samarium molybdenum oxide Sm₆MoO₁₂ (space group #148) / HSE06 (remark: 4f moments left out) / magnetic moment: 0.0 μB/atom
ordered Rb₀.₅Na₀.₂₅Li₀.₂₅CaI₃ (space group #14) / r2SCAN+rVV10 / shear modulus: 8 GPa / Young's modulus: 20 GPa
BCo₁₈Ge₁₇ (space group #8) / r2SCAN / formation energy: 0.0 eV/atom
CdHgO₁₄Ta₃Tl₃ (space group #15) / PBEsol / shear modulus: 58 GPa / Young's modulus: 154 GPa
HfMgO₇Si₂ (space group #74) / r2SCAN / volume: 9 Å³/atom
antifluorite Be₂C / r2SCAN+rVV10 / formation energy: -0.3 eV/atom [measured: formation enthalpy = -0.404 eV per atom (at 298 K, by solution calorimetry)]
Ag₁₄O₃₇Sb₁₂ (space group #1) / PET-MAD corrected by r2SCAN, by classical dynamics / activation energy of Ag's diffusion in the perfect crystal, in dynamics under a potential corrected by DFT: 0.12 eV / log tracer diffusion coefficient of Ag (or its upper limit) at 600 K in the perfect crystal: -5.25 log₁₀ of cm²/s / log10 of Ag's ionic conductivity (or its upper limit) at 600 K in the perfect crystal, in dynamics under a potential corrected by DFT: -0.27 S/cm
titanium cadmium boride Ti₂Cd₂B₃ (space group #164) / r2SCAN+rVV10, quasi-harmonic to first order / mean Grüneisen parameter at 300 K by r2SCAN: 1.89 / thermal pressure coefficient at 300 K by r2SCAN: 4.56 MPa/K
osmium beryllium silicide OsBeSi (space group #151), (112̄1) surface / r2SCAN / surface energy: 2.5 J/m2
H₂O₃Si₂ (space group #5) / HSE06 / theoretical least direct gap: 8.44 eV
Ba₇CdO₂₈Sr₆ (space group #2) / r2SCAN / formation energy: -2.0 eV/atom
DyPaO4 (space group I41/amd) / r2SCAN, Reuss's bound at 300 K / Reuss bulk modulus at 300 K by r2SCAN: 205.8 GPa
Zr2TaN3 (space group I4/mmm) / r2SCAN / shear modulus: 150 GPa / Young's modulus: 383 GPa
lakargiite (CaO₃Zr) / a fit to the RPA's screening (on r2SCAN's bands) / inverse range of the screening: 1.42 Å⁻¹
As₂GaNaSr₃Te₂ (space group #14) / r2SCAN+rVV10 / magnetic moment: 0.0 μB/atom
actinium rhodium silicide AcRhSi₃ (space group #12), (106̄) surface / r2SCAN / surface energy: 1.1 J/m2
(101̄0)-oriented Ba₃Ga₃O₁₄SbSn₂ surface (space group #150) / r2SCAN / surface energy: 0.8 J/m2
yttrium scandium indium oxide YScIn₁₄O₂₄ (space group #146), ISPIN = 1 / r2SCAN / formation energy: -2.1 eV/atom
CsOs2As2 (space group I4/mmm) / r2SCAN / formation energy: -0.2 eV/atom
(202̄1)-oriented Fe₆Ge₂P surface (space group #189) / r2SCAN / work function: 4.5 eV
Ba₅Br₂NbO₉Sc₂ (space group #99) / r2SCAN+rVV10 / shear modulus: 40 GPa / Young's modulus: 102 GPa
silver tin telluride AgSn₂Te₃ (space group #123) / r2SCAN / bulk modulus: 48 GPa
K-Rh-In-Sn compound K₃Rh₉In₃Sn₈ (space group #166) / r2SCAN+rVV10 / theoretical band gap: 0.0 eV
magnesium tin phosphide MgSnP₂ (space group #115) / r2SCAN+rVV10 / volume: 25 Å³/atom
silver bismuth sulfide Ag₄₇BiS₂₄ (space group #38) / r2SCANh / formation energy: -0.1 eV/atom
yttrium bismuth sulfide Y₃BiS₆ (space group #11), (101̄) surface / r2SCAN / ionization potential: 5.7 eV
As₇Cr₇O₄₈Sn₈ThTi (space group #5) / r2SCAN+U (remark: the magnetic order is undecided) / magnetic moment: 0.0 μB/atom
H₂K₃Sb (space group #144) / r2SCAN+rVV10 / formation energy: -0.4 eV/atom
Ge₅N₈Zn₂ (space group #111) / the study of doping limits (r2SCAN, against HSE06's band edges) / p-type doping limit above the valence-band top: 1.90 eV / n-type doping limit below the conduction-band bottom: -0.38 eV
TbIr2P (space group P21/c), (011) surface / r2SCAN / work function: 3.0 eV
Hf4TiN5 (space group R-3m) / r2SCAN / theoretical band gap: 0.0 eV
Ti-Ag-Al compound TiAgAl (space group #10) / r2SCAN / density: 6.12 g/cm³ / energy above competing phases: 54 meV/atom / cohesive energy: 3.96 eV/atom / states at Fermi level: 0.50 per eV per atom